First-principles data

gamma-In2Se3, temperature: 300 by Boltzmann equation in PBEsol => isotropic average of κph at room temperature from the Peierls-Boltzmann equation at the PBEsol level 1.05 W/mK, PBEsol Boltzmann-transport lattice thermal conductivity κl along the lowest-κ direction at room temperature 1.04 W/mK, ratio of highest to lowest directional lattice thermal conductivity at room temperature from the Boltzmann transport equation with PBEsol 1.01, PBEsol-BTE average phonon linewidth normalized by frequency at room temperature 2.90 %, κC/(κP + κC) at room temperature (PBEsol phonon BTE) 14.00 %; vs expt.: In2Se3 (α): thermal conductivity = 1.05 W/(m K) (300 K)
VBiCs2O6 in Pnma, temperature: 300 by Boltzmann equation in PBEsol => isotropic average of κph at room temperature from the Peierls-Boltzmann equation at the PBEsol level 0.64 W/mK, PBEsol Boltzmann-transport lattice thermal conductivity κl along the lowest-κ direction at room temperature 0.31 W/mK, ratio of highest to lowest directional lattice thermal conductivity at room temperature from the Boltzmann transport equation with PBEsol 3.46, PBEsol-BTE average phonon linewidth normalized by frequency at room temperature 7.69 %, κC/(κP + κC) at room temperature (PBEsol phonon BTE) 35.17 %
β-Ga2O3 in C2/m, temperature: 300 by Boltzmann equation in PBEsol => isotropic average of κph at room temperature from the Peierls-Boltzmann equation at the PBEsol level 16.39 W/mK, PBEsol Boltzmann-transport lattice thermal conductivity κl along the lowest-κ direction at room temperature 12.07 W/mK, ratio of highest to lowest directional lattice thermal conductivity at room temperature from the Boltzmann transport equation with PBEsol 1.76, PBEsol-BTE average phonon linewidth normalized by frequency at room temperature 1.40 %, κC/(κP + κC) at room temperature (PBEsol phonon BTE) 2.00 %; vs expt.: thermal conductivity = 21 W/(m K) (β)
In2AgLiTe4 in I-4, temperature: 300 by Boltzmann equation in PBEsol => isotropic average of κph at room temperature from the Peierls-Boltzmann equation at the PBEsol level 2.23 W/mK, PBEsol Boltzmann-transport lattice thermal conductivity κl along the lowest-κ direction at room temperature 2.16 W/mK, ratio of highest to lowest directional lattice thermal conductivity at room temperature from the Boltzmann transport equation with PBEsol 1.05, PBEsol-BTE average phonon linewidth normalized by frequency at room temperature 2.44 %, κC/(κP + κC) at room temperature (PBEsol phonon BTE) 2.65 %
AlScO3 in C2/m, temperature: 300, grain: 20 by Boltzmann equation in PBEsol => isotropic average of κph at room temperature from the Peierls-Boltzmann equation at the PBEsol level 22.04 W/mK, PBEsol Boltzmann-transport lattice thermal conductivity κl along the lowest-κ direction at room temperature 14.76 W/mK, ratio of highest to lowest directional lattice thermal conductivity at room temperature from the Boltzmann transport equation with PBEsol 2.13, PBEsol-BTE average phonon linewidth normalized by frequency at room temperature 1.00 %, κC/(κP + κC) at room temperature (PBEsol phonon BTE) 2.00 %, PBEsol mean LTC in 20 nm grains at room temperature from Boltzmann transport theory 7.86 W/mK
chalcopyrite BeSiN2, temperature: 300 by Boltzmann equation in PBEsol => isotropic average of κph at room temperature from the Peierls-Boltzmann equation at the PBEsol level 184.69 W/mK, PBEsol Boltzmann-transport lattice thermal conductivity κl along the lowest-κ direction at room temperature 173.01 W/mK, ratio of highest to lowest directional lattice thermal conductivity at room temperature from the Boltzmann transport equation with PBEsol 1.20, PBEsol-BTE average phonon linewidth normalized by frequency at room temperature 0.14 %, κC/(κP + κC) at room temperature (PBEsol phonon BTE) 0.33 %
TaKO3 in Pm-3m, temperature: 300, grain: 20 by Boltzmann equation in PBEsol => isotropic average of κph at room temperature from the Peierls-Boltzmann equation at the PBEsol level 11.66 W/mK, PBEsol Boltzmann-transport lattice thermal conductivity κl along the lowest-κ direction at room temperature 11.66 W/mK, ratio of highest to lowest directional lattice thermal conductivity at room temperature from the Boltzmann transport equation with PBEsol 1.00, PBEsol-BTE average phonon linewidth normalized by frequency at room temperature 2.16 %, κC/(κP + κC) at room temperature (PBEsol phonon BTE) 5.61 %, PBEsol mean LTC in 20 nm grains at room temperature from Boltzmann transport theory 7.98 W/mK; vs expt.: thermal conductivity = 13.1 W/(m K) (300 K)
MgZnO2 in P-4m2, temperature: 300 by Boltzmann equation in PBEsol => isotropic average of κph at room temperature from the Peierls-Boltzmann equation at the PBEsol level 38.87 W/mK, PBEsol Boltzmann-transport lattice thermal conductivity κl along the lowest-κ direction at room temperature 30.68 W/mK, ratio of highest to lowest directional lattice thermal conductivity at room temperature from the Boltzmann transport equation with PBEsol 1.40, PBEsol-BTE average phonon linewidth normalized by frequency at room temperature 0.90 %, κC/(κP + κC) at room temperature (PBEsol phonon BTE) 0.36 %